Calculated properties

B2 ScAg in Pm-3m by PET-OMAD-S (machine-learned potential) -> volume 19.3 Å³ per atom [measured: volume = 19.86 Å³/atom (diffraction)]
Ga2LaSrZn2 in P-3m1 by r2SCAN meta-GGA -> volume 24.1 Å³ per atom
GePb3C3Sn in R3m by PET-OMAD-S (machine-learned potential) -> volume 20.4 Å³ per atom
NaSeTeY in I212121, -1.6% (001) biaxial strain by PET-MAD-S 1.6 (machine-learned potential) -> volume 33.5 Å³ per atom
AgBa2CuO8 in P1 by DFT (PBEsol) (remark: doubtful: it relaxed to a cell whose proportions differ from the given one's by over 8%) -> volume 14.9 Å³ per atom
HfN2NbZr in R3m by HSEsol -> volume 13.1 Å³ per atom
B4V3 in Immm, +1% axial strain in the [100] direction by SOGGA11 -> volume 9.0 Å³ per atom [measured: unstrained B4V3 (Immm): volume = 8.62 Å³/atom (295 K, diffraction)]
AuIRb2 in P4/mmm by HSE06 hybrid DFT -> volume 41.0 Å³ per atom
SSb8Te11 in Pm by r2SCAN+D3(BJ) -> volume 33.1 Å³ per atom
Rb2HfBr4I2 in C2/m, +2.4% uniaxial strain along [010] by r2SCAN meta-GGA -> volume 38.6 Å³ per atom
Al2B2InN5 in Imm2 by optPBE-vdW -> volume 9.4 Å³ per atom
zinc-blende cadmium sulfide, +0.5% (110) biaxial strain by PET-OMat-S (machine-learned potential) -> volume 26.3 Å³ per atom [measured: unstrained CdS (F-43m): volume = 24.81 Å³/atom (diffraction)]
NbSe7TeW3 in P3m1 by rVV10 -> volume 22.3 Å³ per atom
Al2GaY6Zn3 in Immm by SevenNet-l3i5 (machine-learned potential) -> volume 23.3 Å³ per atom
Cd2Hg2MgSe5 in I-4m2 by optB86b-vdW -> volume 28.8 Å³ per atom
L10 PtV, +3% (100) biaxial strain by HSE06 hybrid DFT -> volume 14.5 Å³ per atom [measured: unstrained PtV (P4/mmm): volume = 14.08 Å³/atom (diffraction)]